Simulation summary

We ran BEEF-vdW on Cd substituting for Sn in WNi9Sn2 (space group P4/mmm) (1 in 8) (remark: doubtful: it includes the strain energy of another functional's geometry) and found that its substitution energy E_sub is 0.55 eV.
We ran r²SCAN-L on a P_Sn center in distrontium stannate (space group Cmce) (substituted fraction x = 1/4) and found that its computed widest gap in the density of states around E_F is 2.600 eV and its computed energy gap between occupied and unoccupied states is 0.000 eV. Experiment gives undoped Sr2SnO4 (Cmce) an optical gap of 4.6 eV (roughly, at an unstated temperature, by optical absorption).
We ran r²SCAN on the (100) GaB2As2Sb surface (space group Imm2) (7.1 Å thick film) and found that its CBM depth below vacuum is 4.38 eV.
When an Ir_Rh center (8-fold site) in Rh3NiZn4 (space group P4/mmm) (substituted fraction x = 1/12) is calculated with BLYP (remark: doubtful: it includes the strain energy of another functional's geometry), the substitution energy E_sub is 0.42 eV.
We ran HSE on the (001) K2IrO4 surface (space group C2/m) (5.8 Å thick film) and found that its maximum local spin moment is 0.419 μ_B.
We ran GGA-PBEsol on a Hf_Na center (next to 8 Na) in ordered Na0.625Li0.375 (space group Im-3m) (substituted fraction x = 1/20) and found that its D(E) averaged from about 0.4 eV below to about 0.4 eV above E_F is 0.571 states/eV per atom.
We ran PET-OMat-S (machine-learned potential) on La2NiGa10 (space group I4/mmm) and found that its ΔH_f is -0.48 eV per atom.
We ran r²SCAN+D3(BJ)-ATM on Al substituting for Zn in Rb2ZnAsH (space group P21/m) (1 in 6) and found that its substitution energy E_sub is 0.54 eV.
We ran r²SCAN+SOC on the (11-20) TiZnGa surface (space group P-6m2) (16.7 Å thick film) and found that its surface energy σ is 1.54 J m⁻².
We ran GGA-PBEsol on Ta6V7 (space group R-3m) and found that its ΔH_f is -0.07 eV per atom.
When RbAg3Se2 (space group C2/m) is calculated with HSE, the atomic volume is 25.8 Å3/atom. Experiment gives RbAg3Se2 (C2/m) a volume of 24.75 Å³/atom (diffraction).
When ZrTi6Sn2Si2 (space group R3m) is calculated with revTPSS, the D(E) averaged from about 0.4 eV below to about 0.4 eV above E_F is 1.006 states/eV per atom.
When a V_Br⁰ center in CaInClBr2 (space group Cmcm) (vs. pure elements, 30 atoms/cell) is calculated with PET-OMat-S (machine-learned potential) (remark: doubtful: it includes the strain energy of another functional's geometry), the defect formation enthalpy ΔH_f is 3.60 eV.
When CaYCu2Ga4 (space group Amm2) is calculated with SevenNet-l3i5 (machine-learned potential), the atomic volume is 18.2 Å3/atom.
When HfTaGe (space group P4/nmm) is calculated with optB88-vdW, the D(E) averaged from about 0.2 eV below to about 0.2 eV above E_F is 0.398 states/eV per atom.
When Zr3CoRh2Cu3Si6 (space group F222) is calculated with LDA, the computed bandgap energy is 0.00 eV.
When the (110) ordered InP0.5As0.5 surface (space group Pca21) (10.3 Å thick film) is calculated with r²SCAN, the mean nearest-neighbour (NN) spacing is 2.570 Å, the slab thickness between the outermost nuclei is 10.20 Å and the shortest interatomic contact is 2.477 Å.
When Zn7Se5Te2 (space group R3m) is calculated with r²SCAN, the cell length a is 4.101 Å and the c lattice constant is 70.25 Å.
We ran HISS on a Bi_Sc center in BaScO3 (space group Pm-3m) (substituted fraction x = 1/8) and found that its D(E) averaged from about 0.4 eV below to about 0.4 eV above E_F is 0.532 states/eV per atom.
When Ag substituting for In in Rh7In (space group Fm-3m) (1 in 4) is calculated with HSE, the substitution energy E_sub is 2.40 eV.
We ran PET-MAD-S 1.6 (machine-learned potential) on Ca4Nb4Sn3Ge (space group Amm2) and found that its transverse sound velocity v_t of the polycrystalline aggregate is 2.614 km s⁻¹ and its θ_D from the mean sound velocity is 298.7 K.
We ran HSE on neutral K on the Rb site in Rb$_{2}$KPdF$_{6}$ (space group I4/m) (30-atom cell) and found that its D(E) averaged from about 0.4 eV below to about 0.4 eV above E_F is 0.279 states/eV per atom.
We ran PET-MAD-S 1.6 (machine-learned potential) on the (010) surface of Ba2GeNAs (space group P21/m) (4.2 Å film) and found that its surface energy σ is 0.38 J m⁻².
We ran MS-B86bl on a Cr_Co⁰ center in Mg2CrCo3S8 (space group R-3m) (28 atoms per supercell) (remark: not the ground state) and found that its total magnetization of the cell is 9 μ_B and its maximum local spin moment is 2.934 μ_B.
We ran HSE on ordered Mg0.5Zn0.5S (space group I-42d) and found that its computed bandgap energy is 3.89 eV.
When CsFeI3 (space group C2/m) is calculated with SCAN+rVV10, the hole effective mass (harmonic mean over directions) is 1.394 m₀ and the maximum local spin moment is 3.416 μ_B.
We ran HSEsol on lithium alanate (space group I41/a) and found that its computed bandgap energy is 4.85 eV.
We ran GGA-PBEsol on a Hf_Ni⁰ center in Hf2RhNiCu2Al2 (space group P-4m2) (32 atoms per supercell) and found that its D(E) averaged from about 0.4 eV below to about 0.4 eV above E_F is 0.609 states/eV per atom.
We ran GGA-PBEsol on the (10-11) aluminium diboride surface (space group P6/mmm) (10.2 Å thick film) and found that its surface energy σ is 1.77 J m⁻².
We ran GGA-PBEsol on the (100) surface of perovskite YGaO3 (space group Pnma) (11.1 Å film) and found that its valence band maximum below the vacuum level is 6.28 eV.
We ran HISS on Pt substituting for Ag in rock-salt AgCl (space group Fm-3m) (1 in 16) (remark: doubtful) and found that its computed widest gap in the density of states around E_F is 1.537 eV. In experiments on undoped AgCl (Fm-3m), the band gap is 3.2 eV (indirect).
We ran PET-OMat-S (machine-learned potential) on Bi7SbP6Se2 (space group Cm) and found that its ΔH_f is 0.03 eV per atom.